[r2SCAN+D3(BJ)] BiSbSe2Te [#156]: bulk modulus = 33 GPa; vs experiment: BiSbSe2Te (alloy, R-3m): bulk modulus = 46.5 GPa (high-pressure X-ray diffraction)
[hybrid DFT (HSE06)] Li2O [#136]: calculated smallest direct gap = 5.243 eV
[DFT (PBEsol)] MgAu2SiSe4 [#121]: volume = 25 Å³/atom
[r2SCAN+D3(BJ)] NbMoS4 [#160], at 3 GPa (remark: doubtful: the average over energy may be far from the value at the Fermi level itself, and can even change the other way): density of states within about 0.2 eV of the Fermi level = 0.421 states/eV per atom
[hybrid DFT (HSE06)] MgZnIn4Se8 [#160] (remark: doubtful: it includes the strain energy of another functional's geometry): formation energy = -0.7 eV/atom
[DFT (r2SCAN)] Mg2Cd3Se3Te2 [#160]: lattice constant a = 4.418 Å, lattice constant c = 53.94 Å, density = 4.797 g/cm³, mean distance to the nearest neighbour = 2.658 Å
[PET-OMat-S (machine-learned potential)] TaNb [Pmm2]: formation energy = 0.0 eV/atom
[DFT (r2SCAN)] SnGaF5 [#15] (remark: doubtful: it includes the strain energy of another functional's geometry): formation energy = -2.7 eV/atom
[DFT (PBEsol)] V2GaS4 [#227] (remark: not the ground state): largest spin moment on one atom = 1.944 μB, Poisson's ratio (Hill average) = 0.403, longitudinal speed of sound in a polycrystal = 5.359 km/s, transverse speed of sound in a polycrystal = 2.164 km/s, elastic Debye temperature = 279.8 K
[DFT (LDA)] pyrite-type GeN2 [Pa-3], -3% uniaxial strain along [111], other dimensions held: hole mass (harmonic mean over directions) = 0.486 m_e
[DD-RSH-CAM] NaBrI6 [#166]: calculated band gap = 2.3 eV
[PET-OMat-S (machine-learned potential)] V2Fe2PtNi3 [I4mm]: formation energy = -0.2 eV/atom
[DFT (r2SCAN)] PtNi7 [#187], +2.4% biaxial strain in the (0001) plane, other dimensions held: net magnetic moment = 0.7 μB/atom
[rVV10] C8H8N2O2 [#15]: volume = 9 Å³/atom; vs experiment: volume = 9.38 Å³/atom (133 K, diffraction)
[vdW-DF-cx] YNi4Si6 [#121], on the lattice of YRu4Si6: density of states within about 0.4 eV of the Fermi level = 0.474 states/eV per atom
[DFT (r2SCAN)] LuCu5 [#216] (remark: without LO-TO splitting): highest zone-center phonon frequency = 326 cm-1
[PET-MAD-S 1.6+D3(BJ) (machine-learned potential)] Ti4SnS10 [C2/m], +2.4% biaxial strain in the (001) plane: energy relative to the unstrained cell = 6.566 meV/atom, mean in-plane stress, positive in tension = 2.011 GPa
[BLYP+D3] CClN [#107], at 1.5 GPa: hole mass (harmonic mean over directions) = 1.323 m_e
[hybrid DFT (HSE06)] LaAlB2O6 [#148] (remark: doubtful): hole mass (harmonic mean over directions) = 2.274 m_e
[DFT (r2SCAN)] FeMn2TiO6 [#146]: lowest optical phonon at the zone centre (negative if imaginary) = -1024 cm⁻¹
[DFT (LDA)] Ni3Si [#225]: volume = 10 Å³/atom
[DFT (PBEsol)] CsSn4Bi3 [#123]: formation energy = -0.1 eV/atom
[DFT (LDA)] RuI3 [#12]: calculated band gap = 0.0 eV
[hybrid DFT (HSE06)] TlCaSbCl6 [#149], on the lattice of CsCaSbCl6: mean electron effective mass = 1.25 m_e
[DFT (PBEsol)] Ti2Mn2Rh2AlGe [P-4m2]: net magnetic moment = 0.1 μB/atom
[DFT (PBEsol)] Cs2PtCl4IBr [I4mm]: volume = 32 Å³/atom
[DFT (PBEsol)] La4IrSeS2 [#10], +2.4% uniaxial strain along [001]: calculated band gap = 0.0 eV
[LAK] GaAlP2 [Cm]: hole mass (harmonic mean over directions) = 0.398 m_e
[DD-r2SCANH] Ga4Al4TeSe7 [P3m1], +1.5% biaxial strain in the (0001) plane: calculated smallest direct gap = 2.081 eV
[hybrid DFT (HSE06)] KNbO3 [Amm2], +3% shear strain between [001] and [100]: mean distance to the nearest neighbour = 2.045 Å, shortest distance from Nb to its first shell of neighbours = 1.855 Å, longest distance from Nb to its first shell of neighbours = 2.205 Å
[hybrid DFT (HSE06)] beta-MoGe2, +1.6% uniaxial strain along [110]: calculated band gap = 0.0 eV; vs experiment: unstrained MoGe2 (phase not stated): band gap = 0 eV (metallic, no gap)
[DFT (LDA)] NbWS2Se2 [Pm], -0.8% biaxial strain in the (001) plane: density of states within about 0.4 eV of the Fermi level = 0.390 states/eV per atom